First-principles data

1. Ga4S3Te3 (space group Immm), at 4 GPa: LDA N(E) within ~0.2 eV of EF 0.366 states/eV per atom
2. PbSrRu2O6 (space group Amm2): MACE-MPA-0 (machine-learned potential) cell volume per atom 12.7 Å³ per atom
3. In4SeS3 (space group P3m1): PET-OMat-S+D3(BJ) (machine-learned potential) elastic constant C44 9.60 GPa, Poisson's ratio (Voigt–Reuss–Hill average) 0.283
4. Si2CGe (space group Cm): GFN1-xTB (tight binding) N(E) within ~0.4 eV of EF 0.114 states/eV per atom
5. triclinic Mg2B2O5: SevenNet-l3i5+D3(BJ) (machine-learned potential) formation energy per atom -2.69 eV per atom
6. NaLiNb2O4 (space group P-3m1): HSE06 theoretical E_gap 2.34 eV
7. Ge8SSe3Te4 (space group C2/m): PBEsol cell volume per atom 23.2 Å³ per atom
8. NiAs2 (space group Fm-3m): PBEsol cell volume per atom 16.1 Å³ per atom [observed: NiAs2 (Pnnm): volume 16.29 Å³/atom (diffraction)]
9. Tl4V2O7 (space group P-3m1): r²SCAN harmonic mean of the directional hole effective masses 0.718 m₀
10. Ti2RuCu (space group P4mm): PET-OMat-S (machine-learned potential) elastic constant C44 78.77 GPa, Poisson's ratio (Voigt–Reuss–Hill average) 0.323, longitudinal acoustic velocity (polycrystalline average) 5.612 km s⁻¹, S-wave velocity of the polycrystalline material 2.869 km s⁻¹, Debye temperature from elastic wave velocities 391.5 K
11. MgZnO2 (space group R-3m): WC theoretical E_gap 2.35 eV [observed: MgZnO2 (alloy, P63mc): band gap 4.5 eV (film)]
12. SiGe (space group P3m1): PBEsol cell volume per atom 21.3 Å³ per atom
13. Cd3SSe2 (space group R3), +3% biaxial strain in the (0001) plane, other dimensions held: GLLB-SC harmonic mean of the directional hole effective masses 0.303 m₀
14. Pb4SiIBr3 (space group P-43m): PET-OMat-S (machine-learned potential) formation energy per atom -0.17 eV per atom
15. YInV2O8 (space group I-4): PBE cell volume per atom 11.8 Å³ per atom
16. CaMn2P2 (space group P-3m1), ISPIN = 1: AM05 N(E) within ~0.4 eV of EF 1.125 states/eV per atom
17. MgCdZn2O4 (space group Amm2): PBE+D4 cell volume per atom 13.8 Å³ per atom
18. CoNiCuSn (space group P21/m), +1.5% strain applied along the [001] axis: LDA total magnetic moment per atom 0.27 μB per atom
19. CdMn5S6 (space group C2/m): MACE-MPA-0 (machine-learned potential) (remark: not the ground state) formation energy per atom -0.50 eV per atom
20. CuPbF6 (space group P-1): HSEsol theoretical E_gap 1.62 eV
21. tetragonal BaTiO3 (space group P4mm), biaxially strained by -1.5% in the (100) plane: B3LYP theoretical smallest direct gap 3.804 eV [observed: unstrained BaTiO3 (tetragonal, P4mm): smallest direct gap 3.05 eV (single crystal, 298 K, from k^2 extrapolation, optical absorption edge)]
22. RuFeAl2 (space group P4/mmm), at 6 GPa: optB86b-vdW N(E) within ~0.2 eV of EF 0.931 states/eV per atom, ⟨vF⟩ 3.565 10⁵ m/s, DOS spin polarization near EF -42.95 %, maximum atom-resolved spin moment 0.734 μ_B
23. Li4AgAlSn2 (space group C2/m): PBE N(E) within ~0.2 eV of EF 0.249 states/eV per atom
24. cubic perovskite CsCdF3, biaxially strained by -1% in the (001) plane: SevenNet-0 (machine-learned potential) elastic strain energy 1.240 meV/atom, half-trace of the in-plane stress tensor (compression negative) -1.054 GPa